| Compound | Space group | Case | Method | Remark | Result | lab value |
|---|---|---|---|---|---|---|
| Ag<sub>3</sub>RhCa<sub>4</sub> | R-3m | (10-10) surface, 7.3 Å thin film | HSEsol | - | work function 2.92 eV | - |
| LaNiAs2 | P4/nmm | (100) surface, 9.9 Å film | BLYP | - | work function 3.15 eV | - |
| Zr<sub>2</sub>HfS<sub>3</sub>Se<sub>3</sub> | R3 | two-dimensional (2D) nanosheet, 3 ML | LDA | - | calculated band gap 0.42 eV | - |
| CdBaSeSO<sub>8</sub> | P1 | - | HSE | doubtful: it includes the strain energy of another functional's geometry | energy of mixing from BaCdS2O8 and BaCdSe2O8 in the R-3 structure 3.084 meV/atom | - |
| Al<sub>2</sub>InNi<sub>3</sub> | P4/mmm | (110) surface, 8.3 Å thin film | LDA | doubtful: it includes the strain energy of another functional's geometry | surface energy 1.68 J/m2 | - |
| ThP<sub>2</sub>S<sub>6</sub> | P4<sub>2</sub>/m | - | r2SCAN+SOC | - | formation energy -1.03 eV/atom | - |
| LuOBr | - | sheet | GGA-PBEsol | - | ionization potential 7.04 eV | - |
| NaAgF2 | C2/m | (100) surface, 13.6 Å film | GGA-PBEsol | - | ionization potential 5.83 eV | - |
| NiHf<sub>6</sub>Si<sub>2</sub> | P-62m | Al substituting for Si (AlSi), substituted fraction x = 1/6 | r²SCAN | - | lattice constant a 7.528 Å; lattice constant c 3.424 Å; mean distance from the doped site to its 9 nearest neighbours 2.905 Å; change in volume per atom 0.794 % | - |
| HfSi<sub>2</sub> | - | (0001) thin film, roughly 11 angstroms thick | GGA-PBEsol | - | lattice constant a 4.907 Å; lattice constant b 8.499 Å; mean distance to the nearest neighbour 2.605 Å; height between the outermost atoms 9.079 Å | - |
| 4H-SiC | - | - | HSE | - | calculated widest gap near the Fermi level 3.146 eV; calculated gap between filled and empty levels 3.146 eV | band gap = 3.27 eV (4-layer polytype, optical) |
| Sn<sub>2</sub>Zn<sub>2</sub>NaK<sub>3</sub> | Pm | - | HSE | - | calculated widest gap near the Fermi level 0.466 eV; calculated gap between filled and empty levels 0.466 eV | - |
| SnW<sub>4</sub>V<sub>4</sub> | Imm2 | - | r²SCAN | - | formation energy 0.05 eV/atom | - |
| Ru<sub>2</sub>MgCaO<sub>6</sub> | P312 | - | GGA-PBEsol | not the ground state | bulk modulus 124 GPa | - |
| Cu<sub>9</sub>Ag | C2/m | - | r²SCAN | - | volume 12.0 Å³/atom | - |
| SnZrHfSe<sub>6</sub> | - | Pt substituting for Zr (PtZr) in a sheet, substituted fraction x = 1/4 | r²SCAN | - | substitution energy 3.38 eV | - |
| LuTlS2 | R-3m | (11-20) surface, 7.7 Å film | r²SCAN | - | ionization potential 5.08 eV | - |
| Ti8Ir2Ga | C2/m | (110) surface, 4.1 Å film | GGA-PBEsol | - | work function 3.50 eV | - |
| Ag<sub>2</sub>Ni<sub>7</sub> | P-31m | neutral vacancy on the Ni sublattice (VNi) (next to 6 Ag and 6 Ni), calculated in a cell of 27 atoms | rVV10 | doubtful | net spin moment of the cell 11.29 μB | - |
| Al<sub>2</sub>In<sub>4</sub>Sr<sub>3</sub> | C2/m | - | vdW-DF | doubtful: it includes the strain energy of another functional's geometry | formation energy -0.42 eV/atom | - |
| Cu<sub>3</sub>AsS<sub>4</sub> | I-42m | Fe substituting for Cu (FeCu) (site 1 of 2), substituted fraction x = 1/12 | r²SCAN | - | lattice constant a 5.289 Å; lattice constant c 10.50 Å; mean distance from the doped site to its 4 nearest neighbours 2.271 Å; change in volume per atom 1.302 % | - |
| cubic GaFeMn<sub>2</sub> | - | - | GGA-PBEsol | doubtful | elastic constant C12 166.8 GPa; elastic constant C44 133.0 GPa; largest spin moment on one atom 2.530 μB; Poisson's ratio (Hill average) 0.327 | - |
| GaCu<sub>2</sub>Ti<sub>3</sub> | P4/mmm | - | GGA-PBEsol | without LO-TO splitting | highest zone-center phonon 262 cm-1 | - |
| stannite ZnCu<sub>2</sub>SiTe<sub>4</sub> | I-42m | Cr substituting for Zn (CrZn), substituted fraction x = 1/4 | PBE0-1/3 | - | net spin moment of the cell 4 μB; largest spin moment on one atom 4.038 μB | - |